formula & space group & system & lab value & method & volume [Å³/atom] \\
\hline
paraguanajuatite (bismuth triselenide) & - & at 1.5 gigapascals & Bi2Se3 (R-3m) at ambient pressure: volume = 28.38 Å³/atom (diffraction) & PBE+D3 & 28.2 \\
HfO$_{6}$PbSr$_{2}$ & P4/m & - & - & MACE-MPA-0 (machine-learned potential) & 14.6 \\
Fe$_{2}$MnNi$_{5}$Pt$_{4}$ & Pmm2 & -3% [100] uniaxial strain & - & GGA-PBEsol & 12.3 \\
AlB2-type magnesium diboride & - & - & volume = 9.68 Å³/atom (diffraction) & PBE+D4 & 9.4 \\
S & P3121 & - & S (Fddd): volume = 25.52 Å³/atom (diffraction) & SCAN & 26.7 \\
FeGe$_{2}$LaMn & I-4m2 & - & - & PET-OMat-S (machine-learned potential) & 18.1 \\
antimony(III) selenide (Sb$_{2}$Se$_{3}$) & Pnma & +1.5% [010] uniaxial strain & unstrained Sb2Se3 (Pnma): volume = 26.92 Å³/atom (diffraction) & MACE-MPA-0+D3(BJ) (machine-learned potential) & 27.5 \\
HfZr2TaSi4 & Pmm2 & - & - & PET-OMat-S (machine-learned potential) & 17.5 \\
O$_{2}$PbSnSr$_{6}$ & P4/mmm & -1% [100] uniaxial strain & - & MACE-MPA-0+D3(BJ) (machine-learned potential) & 26.6 \\
Mo$_{3}$Nb & P-1 & - & - & SevenNet-0 (machine-learned potential) & 16.5 \\
GaInS$_{6}$Y$_{2}$ & P-6m2 & - & - & PET-MAD-S 1.6 (machine-learned potential) & 23.7 \\
HfN$_{8}$Si$_{5}$ & I-4 & -0.8% [001] uniaxial strain & - & GGA-PBEsol & 10.4 \\
indium(II) selenide (InSe) & I4/mcm & - & - & GGA-PBEsol & 26.5 \\
MgGeO3 & R32 & -0.8% biaxial strain in the (11-20) plane & unstrained MgGeO3 (C2/c): volume = 10.88 Å³/atom (293 K, diffraction) & MACE-MPA-0 (machine-learned potential) & 9.9 \\
Ta2Nb2CN3 & P4/mmm & - & - & GGA-PBE & 10.9 \\
LaLiO$_{9}$Sn$_{3}$Sr & P3m1 & - & - & SevenNet-0 (machine-learned potential) & 13.7 \\
Co$_{2}$MoNb & Cmmm & - & - & AM05 & 12.9 \\
GeKO$_{4}$V & Pna2$_{1}$ & - & - & PBE+U & 16.9 \\
HfN$_{3}$TiZr & P3m1 & -1.6% equibiaxial strain in (0001) & - & LDA & 10.5 \\
Cs2PbCdBr6 & Pmm2 & +1.2% uniaxial strain along [010] & - & LDA & 35.1 \\
Mg$_{2}$O$_{4}$Zr & Imma & +2% [010] uniaxial strain & - & MACE-MPA-0 (machine-learned potential) & 12.3 \\
ordered GeS$_{0.75}$Se$_{1.25}$ & C2 & -1% equibiaxial strain in (001) & - & LDA & 23.8 \\
Pb2ZrTiO6 & P4mm & +2.4% biaxial strain in the (001) plane & - & r²SCAN & 13.9 \\
ordered Cd$_{0.5}$Zn$_{0.5}$S & P-4m2 & -4.5% [100] uniaxial strain & - & GGA-PBE & 22.5 \\